With DFT-PBEsol, we obtain for Pd$_3$Ag$_4$ (Immm, No. 71) a N(E) within ~0.4 eV of E$_F$ of 0.453 states/eV per atom.
Calculations on Mg$_2$LaPt$_2$ (I4/mmm, No. 139) with DFT-r2SCAN yield a N(E) within ~0.4 eV of E$_F$ of 0.444 states/eV per atom.
Calculations on a Cl dopant on an O site (4-fold site) in La$_4$Zr$_3$O$_{12}$ (R$\bar{3}$, No. 148) (substituted fraction x = 1/24) with DFT-HSE06 (remark: doubtful: it includes the strain energy of another functional's geometry) yield a substitution energy E$_{sub}$ of 4.01 eV.
Calculations on the TaRu$_5$Si$_4$ (110) surface (P4/mmm, No. 123) (8.2 Å thick film) with HISS yield a calculated electronic band gap of 0.00 eV.
With DFT-HSE06, we obtain for the FePt$_4$Pd (110) surface (P4/mmm, No. 123) (7.7 Å thick film) a calculated electronic band gap of 0.00 eV.
With DFT-PBEsol, we obtain for the (010) surface of AuAsTe (P-1) (10.7 Å film) a N(E) within ~0.2 eV of E$_F$ of 0.325 states/eV per atom.
Calculations on a nanosheet of Ti$_2$CF$_2$ with DFT-r2SCAN yield a N(E) within ~0.4 eV of E$_F$ of 0.327 states/eV per atom.
Calculations on a film, in (010) orientation, of copper indium sulfide (CuInS$_2$) (around 8 Å in thickness, indices relative to the ordered structure's axes, outermost S exchanged for O) with DFT-PBEsol yield a ⟨d$_{NN}$⟩ of 2.122 angstrom, a thickness t measured between outermost atomic centres of 5.793 angstrom and a minimum distance d$_{min}$ from a substitution site to any atom in the rest of the slab of 1.906 angstrom.
With DFT-PBEsol, we obtain for a neutral missing Ga atom (next to 10 Ga, 1 Sr and 3 Zn) in SrZn$_3$Ga$_9$ (P$\bar{1}$, No. 2) (pure-element reservoirs, 26-atom supercell) a defect formation energy of 0.44 eV.
Calculations on an In dopant on a Sn site in TiSnTaSe$_6$ (P3m1, No. 156) (substituted fraction x = 1/4) with HSEsol yield a N(E) within ~0.4 eV of E$_F$ of 0.264 states/eV per atom.
With r2SCAN+rVV10, we obtain for the (010) face of cobalt phosphoselenide (CoPSe) (Pca2$_1$, No. 29) (11.1 Å thick film) a calculated direct band gap of 0.904 eV.
With TASK, we obtain for an I dopant on a S site (site 1 of 2) in a sheet of Mo$_2$S$_2$SeTe (substituted fraction x = 1/12) (remark: doubtful) a WF of 3.39 eV.
With SevenNet-0 (machine-learned potential), we obtain for ZrAuCu3Ni (R3m) a S-wave velocity of the polycrystalline material of 1.958 km s⁻¹ and a Debye temperature Θ$_D$ from the average sound velocity of 272.8 K.
With PET-OMat-S (machine-learned potential), we obtain for a Mo dopant on a vanadium site (next to 1 Rh and 13 V) in V$_7$Rh (I4/mmm, No. 139) (substituted fraction x = 1/28) a substitution energy E$_{sub}$ of -0.08 eV.
With r2SCAN+D3(BJ), we obtain for alpha-CuP$_2$O$_4$H$_4$ an a-axis length of 7.036 angstrom, a unit cell dimension b of 5.275 angstrom, a unit-cell parameter c of 6.156 angstrom and an interaxial angle β in the conventional cell of 98.16 °. As measured, CuP2O4H4 (P21/c) has a = 7.219, b = 5.346, c = 6.252 Å (270 K, X-ray diffraction, on the paper's own axes).
Calculations on a Ti dopant on a Sc site in a sheet of scandium iodide (ScI$_3$) (substituted fraction x = 1/8) with r2SCAN+D3(BJ)-ATM yield a net magnetic moment of the simulation cell (spin only) of 1 μB and a highest spin magnetic moment among all atomic sites of 0.974 μB.
Calculations on the Rh$_5$Zn (101) surface (P4/mmm, No. 123) (5.2 Å thick film) with DFT (LDA) yield a calculated electronic band gap of 0.00 eV.
Calculations on the (100) surface of SrAg3Ga (I4mm) (7.0 Å film) with HISS yield a WF of 3.72 eV.
With optB88-vdW, we obtain for the YRh$_2$Zn$_4$ (100) surface (P4$_2$/mnm, No. 136) (7.4 Å thick film) (remark: doubtful: it includes the strain energy of another functional's geometry) a surface energy γ of 1.52 J m⁻².
With DFT-r2SCAN, we obtain for In substituting for Ge (site 4 of 12) in Ge3Si (R3m) (1 in 36) (remark: doubtful) a substitution energy E$_{sub}$ of 0.86 eV.
Calculations on a film, in (10$\bar{1}$0) orientation, of Hf$_6$Sb$_2$As (around 13 Å in thickness, indices relative to the ordered structure's axes, outermost Hf exchanged for Ti) with HISS (remark: doubtful) yield a WF of 3.82 eV.
Calculations on MgZnO$_2$ (P$\bar{4}$m2, No. 115) with DFT-HSE06 yield an a-axis length of 3.236 angstrom, a unit-cell parameter c of 9.081 angstrom, a density ρ of 4.248 g/cm³, a ⟨d$_{NN}$⟩ of 1.972 angstrom and a shortest nearest-neighbor distance of 1.965 angstrom.
Calculations on TaSn4S6Se4 (P3m1) with r2SCAN+D3(BJ) yield a N(E) within ~0.4 eV of E$_F$ of 0.171 states/eV per atom.
Calculations on a Pb dopant on a Sr site (site 3 of 3) in Sr$_7$Bi$_3$O$_2$ (I4/mmm, No. 139) (substituted fraction x = 1/14) with HSE12 yield a N(E) within ~0.4 eV of E$_F$ of 0.195 states/eV per atom.